{"compound": "PbGe3", "space_group": "R-3m", "method": "MACE-MPA-0 (machine-learned potential)", "bulk elastic modulus [GPa]": 47}
{"compound": "Ga3CuMg3Ge2", "space_group": "P-62m", "method": "MACE-MPA-0 (machine-learned potential)", "average volume per atom [Å³ per atom]": 18.0}
{"compound": "Bi2InAu3", "space_group": "I4/mmm", "method": "HSE06 hybrid DFT", "remark": "doubtful", "density of states N(E) averaged over approximately E_F ± 0.2 eV [states/eV per atom]": 0.364}
{"compound": "wurtzite CdS", "space_group": "P63mc", "system": "-2% [0001] uniaxial strain", "method": "AM05", "minimum optical phonon frequency ω_min at the Γ point (imaginary modes negative) [cm⁻¹]": 44.52}
{"compound": "ordered MgS0.5Se0.5", "space_group": "R-3m", "system": "under biaxial strain of -3% in the (0001) plane, other dimensions fixed", "method": "HSE06 hybrid DFT", "calculated E_g [eV]": 2.83}
{"compound": "RbKZn2As2", "space_group": "P-3m1", "method": "M06-SX", "calculated minimum direct band gap [eV]": 1.004}
{"compound": "Ga5Al3Si4O20", "space_group": "P1", "method": "HISS", "calculated E_g [eV]": 6.88}
{"compound": "ZnPdLu2O6", "space_group": "R-3", "method": "MACE-MPA-0 (machine-learned potential)", "bulk elastic modulus [GPa]": 132}
{"compound": "Ca2BiIO6", "space_group": "R3", "method": "HSE06 hybrid DFT", "remark": "without LO-TO splitting", "highest Γ-point phonon frequency [cm⁻¹]": 708}
{"compound": "LaCo2B2", "space_group": "Fddd", "method": "r2SCAN+rVV10", "remark": "doubtful: it includes the strain energy of another functional's geometry", "formation energy per atom [eV/atom]": -0.41}
{"compound": "Al3SbS4Se2", "space_group": "Cm", "method": "HSE06 hybrid DFT", "minimum optical phonon frequency ω_min at the Γ point (imaginary modes negative) [cm⁻¹]": 45.53}
{"compound": "ZrSi5C6", "space_group": "R3", "method": "GFN1-xTB (tight binding)", "elastic stiffness constant C33 [GPa]": 327.5, "elastic stiffness constant C44 [GPa]": 73.77, "Hill-averaged Poisson ratio": 0.300, "v_L (polycrystal) [km s⁻¹]": 9.226, "transverse sound velocity v_t of the polycrystalline aggregate [km s⁻¹]": 4.934, "θ_D from the mean sound velocity [K]": 716.4}
{"compound": "Hf2CuC", "space_group": "P63/mmc", "method": "r2SCAN meta-GGA", "formation energy per atom [eV/atom]": -0.51}
{"compound": "WGe2", "space_group": "P6222", "method": "HSE06 hybrid DFT", "average volume per atom [Å³ per atom]": 14.9}
{"compound": "Pt2TaSSe5", "space_group": "P3m1", "system": "under biaxial strain of +1.6% in the (0001) plane, other dimensions fixed", "method": "r2SCAN+D3(BJ)", "average nearest-neighbor distance ⟨d_NN⟩ [Å]": 2.527, "shortest Se–neighbor distance in the first coordination shell [Å]": 2.494, "largest Se–ligand distance in the first coordination shell [Å]": 2.630}
{"compound": "MoTiNbS6", "space_group": "P3m1", "method": "r2SCAN+D3(BJ)", "average volume per atom [Å³ per atom]": 18.7}
{"compound": "hafnon (HfSiO4)", "experiment": "volume = 10.73 Å³/atom (diffraction)", "method": "r2SCAN meta-GGA", "average volume per atom [Å³ per atom]": 10.8}
{"compound": "Ta2Nb2CN3", "space_group": "Amm2", "method": "r2SCAN meta-GGA", "formation energy per atom [eV/atom]": -1.10}
{"compound": "YWN3", "space_group": "Pm", "method": "GGA-PBEsol", "minimum optical phonon frequency ω_min at the Γ point (imaginary modes negative) [cm⁻¹]": 143.5}
{"compound": "ZnSr2O2Br2", "space_group": "C2/m", "method": "r2SCAN meta-GGA", "reciprocal of the direction-averaged inverse hole effective mass [m0]": 1.817, "highest zone-center phonon frequency of the computed cell [cm⁻¹]": 695.8}
{"compound": "ScInCs2S4", "space_group": "P-3m1", "method": "HSE06 hybrid DFT", "elastic stiffness constant C33 [GPa]": 97.50, "elastic stiffness constant C44 [GPa]": 23.11, "Hill-averaged Poisson ratio": 0.272, "v_L (polycrystal) [km s⁻¹]": 4.342, "transverse sound velocity v_t of the polycrystalline aggregate [km s⁻¹]": 2.429, "θ_D from the mean sound velocity [K]": 270.6}
{"compound": "AlGa2InN2Sb2", "space_group": "Pm", "method": "GGA-PBEsol", "formation energy per atom [eV/atom]": -0.08}
{"compound": "BeHgZn2Te4", "space_group": "I-4", "method": "r2SCAN meta-GGA", "minimum optical phonon frequency ω_min at the Γ point (imaginary modes negative) [cm⁻¹]": 43.40, "orientation-averaged phonon thermal conductivity at 300 K [W m⁻¹ K⁻¹]": 3.196, "κ_lat ⊥ c at 300 K [W m⁻¹ K⁻¹]": 3.466, "lattice thermal conductivity κ_L along c at 300 K [W m⁻¹ K⁻¹]": 2.654, "κ_l,avg (300 K, no isotope scattering) [W m⁻¹ K⁻¹]": 3.256}
{"compound": "SrNaSeCl", "space_group": "R3m", "method": "GGA-PBEsol", "elastic stiffness constant C33 [GPa]": 28.61, "elastic stiffness constant C44 [GPa]": 7.98, "Hill-averaged Poisson ratio": 0.300, "v_L (polycrystal) [km s⁻¹]": 3.364, "transverse sound velocity v_t of the polycrystalline aggregate [km s⁻¹]": 1.799, "θ_D from the mean sound velocity [K]": 198.3}